{"compound": "Li2O", "space_group": "Fm-3m", "method": "LDA", "volume [A^3/atom]": 7.6, "experiment": "volume = 8.26 Å³/atom (diffraction)"}
{"compound": "InAlP₂", "space_group": "Pmm2, #25", "method": "MS1", "volume [A^3/atom]": 23.2}
{"compound": "Au₃Cu", "space_group": "Cmmm, #65", "method": "MACE-MPA-0 (machine-learned potential)", "volume [A^3/atom]": 16.8, "experiment": "Au3Cu (Pm-3m): volume = 17.07 Å³/atom (diffraction)"}
{"compound": "Cd₄TeO₃", "space_group": "P4̄3m, #215", "method": "PET-OMat-S (machine-learned potential)", "volume [A^3/atom]": 20.8}
{"compound": "Cu₂InAuSn₂", "space_group": "P4̄m2, #115", "method": "SevenNet-l3i5 (machine-learned potential)", "volume [A^3/atom]": 21.1}
{"compound": "AgZn₂Al₃", "space_group": "P2/m, #10", "method": "PET-OMAD-S (machine-learned potential)", "remark": "doubtful", "volume [A^3/atom]": 15.5}
{"compound": "Lu₂Si₂O₇", "space_group": "Fd3̄m, #227", "method": "MACE-MPA-0 (machine-learned potential)", "volume [A^3/atom]": 9.9, "experiment": "Lu2Si2O7 (C2/m): volume = 12.51 Å³/atom (293 K, diffraction)"}
{"compound": "AcKSe₂", "space_group": "R3̄m, #166", "method": "PBEsol", "volume [A^3/atom]": 33.5}
{"compound": "CsAgPbF6", "space_group": "P312", "method": "SevenNet-0 (machine-learned potential)", "volume [A^3/atom]": 23.8}
{"compound": "CsKPdC₂", "space_group": "P3m1, #156", "method": "sX-LDA", "volume [A^3/atom]": 25.3}
{"compound": "SnSi₂", "space_group": "I4̄m2, #119", "system": "2 GPa", "method": "r2SCAN", "volume [A^3/atom]": 24.0}
{"compound": "HfZrLiAg", "space_group": "P4mm, #99", "method": "optB86b-vdW", "volume [A^3/atom]": 19.3}
{"compound": "BeCd₄Te₅", "space_group": "I4̄, #82", "method": "r2SCAN", "volume [A^3/atom]": 32.2}
{"compound": "MgCdS2", "space_group": "P4/mmm", "method": "r2SCAN", "volume [A^3/atom]": 19.1}
{"compound": "MnFeAl₂", "space_group": "Fm3̄m, #225", "method": "HSE06", "volume [A^3/atom]": 14.1}
{"compound": "Ti₂Rh₂Co₃Ni", "space_group": "Fmmm, #69", "system": "uniaxial strain ε = +1.2% along [001]", "method": "HISS", "volume [A^3/atom]": 12.0}
{"compound": "Li₅AgCu₄", "space_group": "Cmmm, #65", "system": "uniaxial strain ε = -0.75% along [100]", "method": "HSE12", "volume [A^3/atom]": 14.3}
{"compound": "In₂BP₃", "space_group": "I4̄m2, #119", "system": "biaxial ε_∥ = -1.5%, (001) plane", "method": "LDA", "volume [A^3/atom]": 19.3}
{"compound": "NbNiCo₄", "space_group": "F4̄3m, #216", "method": "r²SCAN+rVV10", "volume [A^3/atom]": 11.9}
{"compound": "Cs₂CaI₃Cl", "space_group": "Immm, #71", "method": "LDA", "volume [A^3/atom]": 42.1}
{"compound": "InGaAsP", "space_group": "Cc, #9", "method": "PBEsol", "volume [A^3/atom]": 23.9}
{"compound": "WSTe", "space_group": "R3m, #160", "system": "0.5 GPa", "method": "PET-MAD-S 1.6+D3(BJ) (machine-learned potential)", "volume [A^3/atom]": 20.9}
{"compound": "Rb₂ICl", "space_group": "Amm2, #38", "method": "HSE06", "volume [A^3/atom]": 44.1}
{"compound": "Hg₃NCl₃", "space_group": "Pm, #6", "method": "r2SCAN", "volume [A^3/atom]": 25.1}
{"compound": "YNiLiSi₂", "space_group": "I4̄m2, #119", "method": "LAK", "volume [A^3/atom]": 15.9}
{"compound": "CsKNa₂Te₂", "space_group": "P3̄m1, #164", "method": "r2SCAN", "volume [A^3/atom]": 37.8}
{"compound": "theta-MnN", "method": "r2SCAN", "volume [A^3/atom]": 9.2}
{"compound": "MgSc₂GeO₆", "space_group": "P3̄m1, #164", "system": "biaxial ε_∥ = -0.8%, (0001) plane", "method": "r2SCAN", "volume [A^3/atom]": 11.9}
{"compound": "MgRhCu2", "space_group": "P4/mmm", "method": "SCAN", "volume [A^3/atom]": 13.0}
{"compound": "CBrN", "space_group": "Pmmn, #59", "method": "LDA", "remark": "doubtful: it relaxed to a cell whose proportions differ from the given one's by over 8%", "volume [A^3/atom]": 17.8}
{"compound": "CaAu₂In", "space_group": "Fm3̄m, #225", "method": "r²SCAN-L", "volume [A^3/atom]": 21.8}
{"compound": "Hf6PtAl2", "space_group": "P-62m", "system": "at 6 GPa", "method": "PET-MAD-S 1.6 (machine-learned potential)", "volume [A^3/atom]": 19.1}